pyrite-type SnO2, W replacing Sn (W_Sn), 1 in 8 / vdW-DF2 / substitution energy: -1.36 eV
MgSc3Zn (space group Cmcm), (001) surface, 9.4 Å film / r2SCAN / mean distance to the nearest neighbour: 2.889 Å / distance between the film's outermost nuclei: 8.331 Å / shortest distance between two atoms: 2.748 Å
CoAl5 (space group P-3m1, no. 164), (10-10) surface plane, 9.7 Å film / PBEsol / surface energy: 1.23 J/m2
SmZn2Al2 (space group I4/mmm), (100) surface, 8.3 Å film / PBEsol (remark: not the ground state) / surface energy: 1.28 J/m2
delafossite AgAlO2 (space group R-3m, no. 166), Ta replacing Ag (Ta_Ag), 1 in 7 / PBEsol / net spin moment of the cell: 2 μB
Ti3C2Si MAX phase, Gd replacing Ti (Gd_Ti) (6-fold site), 1 in 24 / PBEsol / density of states within about 0.4 eV of the Fermi level: 0.301 states/eV per atom / spin polarisation near the Fermi level: -0.79 % / net spin moment of the cell: 6.852 μB / largest spin moment on one atom: 6.765 μB
ordered MoS0.5Se1.5 (space group P3m1, no. 156) / SCAN / theoretical widest gap near the Fermi level: 0.829 eV / theoretical gap between filled and empty levels: 0.829 eV
La3Ag2Zn, slab model of the (110) surface, about 11 Å thick ({110} on the underlying cubic axes), with Y for the outermost La / HSE06 / theoretical band gap: 0.00 eV
mu-Ta6Fe7 / PBEsol / net magnetic moment: 0.61 μB/atom
Ba2GeBi2 (space group C2/m, no. 12), Rb replacing Ba (Rb_Ba) (10-fold site), 1 in 12 / WC / theoretical gap between filled and empty levels: 0.000 eV
Mg3YSc3 (space group P6_3/m, no. 176), (0001) surface plane, 10.5 Å film / HSE03 (remark: doubtful: it includes the strain energy of another functional's geometry) / surface energy: 1.05 J/m2
Fe3PtNi2 (space group P4/mmm, no. 123), (110) surface plane, 5.5 Å film / HSEsol / theoretical band gap: 0.00 eV
In2Ga2BAs5 (space group Cm, no. 8) / DD-PBE0 / theoretical widest gap near the Fermi level: 0.514 eV / theoretical gap between filled and empty levels: 0.514 eV
ordered Cd0.25Zn0.75S (space group Cm, no. 8), (010) surface plane, 5.8 Å film / HSE06 / theoretical band gap: 3.52 eV; vs measured: Cd0.25Zn0.75S (alloy, P63mc): band gap 3.2 eV (film, optical absorption)
CaI2, Br replacing I (Br_I) in a sheet, 1 in 24 / r2SCAN+rVV10 / electron affinity: 2.67 eV
ordered CoZnSn0.5Si0.5 (space group Amm2, no. 38) / r2SCAN / theoretical band gap: 0.00 eV